DFT results

| crystal | space group | case | functional | result | measured |
|---|---|---|---|---|---|
| BaSrSi4 | P-3m1 | Ni substituting for Si (site 1 of 2), 1 in 16 | MACE-MPA-0 (machine-learned potential) | substitution energy E$_{sub}$ -0.8 eV | - |
| alpha-tin | - | (110) surface plane, 7.1 Å film, hydrogen-capped | DFT (LDA) | CBM depth below vacuum 4.0 eV | - |
| NbTi$_{3}$O$_{8}$ | #65 | - | DFT-r2SCAN | near-Fermi-level density of states (DOS, window half-width ≈ 0.4 eV) 0.500 states/eV per atom | - |
| W$_{2}$Mo$_{3}$Si$_{3}$ | #72 | point defect Bi$_{\mathrm{Si}}$ (next to 4 Mo, 2 Si and 4 W), 8.33% Bi | DFT-r2SCAN | near-Fermi-level density of states (DOS, window half-width ≈ 0.4 eV) 0.579 states/eV per atom | - |
| rock-salt cadmium telluride | #225 | - | PET-OMat-S (machine-learned potential) | mean atomic volume 29 Å³ per atom | CdTe (F-43m): volume 34.01 Å³/atom (diffraction) |
| Cd$_{2}$Zn$_{3}$S$_{4}$Se | #160 | - | DFT-PBEsol | C$_{13}$ 44.62 GPa; C$_{33}$ 124.5 GPa; C$_{44}$ 20.79 GPa; Poisson's ratio (Voigt–Reuss–Hill average) 0.337 | - |
| MnZnTe$_{2}$ | #164 | (10$\bar{1}$0) surface plane, 14.2 Å film | DFT (LDA) | net magnetization 1.2 μ_B/atom | - |
| B$_{4}$AsN$_{3}$ | #215 | - | PET-OMAD-S+D3(BJ) (machine-learned potential) | Voigt–Reuss–Hill shear modulus 214.7 GPa; E$_{VRH}$ 510.0 GPa; formation energy referenced to the F$\bar{4}$3m phases of BAs and BN 668.1 meV atom⁻¹; Poisson's ratio (Voigt–Reuss–Hill average) 0.188; H$_{V}$ (empirical estimate) 32.42 GPa; longitudinal wave speed c$_{L}$ in a polycrystal 11.29 km s⁻¹ | - |
| alpha-Si3N4 | P31c | - | DFT-HSE06 | theoretical largest E$_{g}$ near the Fermi energy 6.106 eV; theoretical energy of the lowest unoccupied state relative to the highest occupied state 6.106 eV | optical gap 5.6 eV (powder, diffuse reflectance edge) |
| Mg$_{6}$S$_{5}$Se | #156 | - | DFT (LDA) | lattice constant a 4.001 Å; lattice constant c 19.48 Å | - |
| Ni2GeSi | P21/m | (010) surface, 5.1 Å film | DFT-PBE | near-Fermi-level density of states (DOS, window half-width ≈ 0.2 eV) 0.539 states/eV per atom | - |
| ordered Ta$_{0.5}$Nb$_{0.5}$C | #164 | (10$\bar{1}$0) surface plane, 13.5 Å film | DFT-PBEsol | surface formation energy 2.2 J/m^2 | - |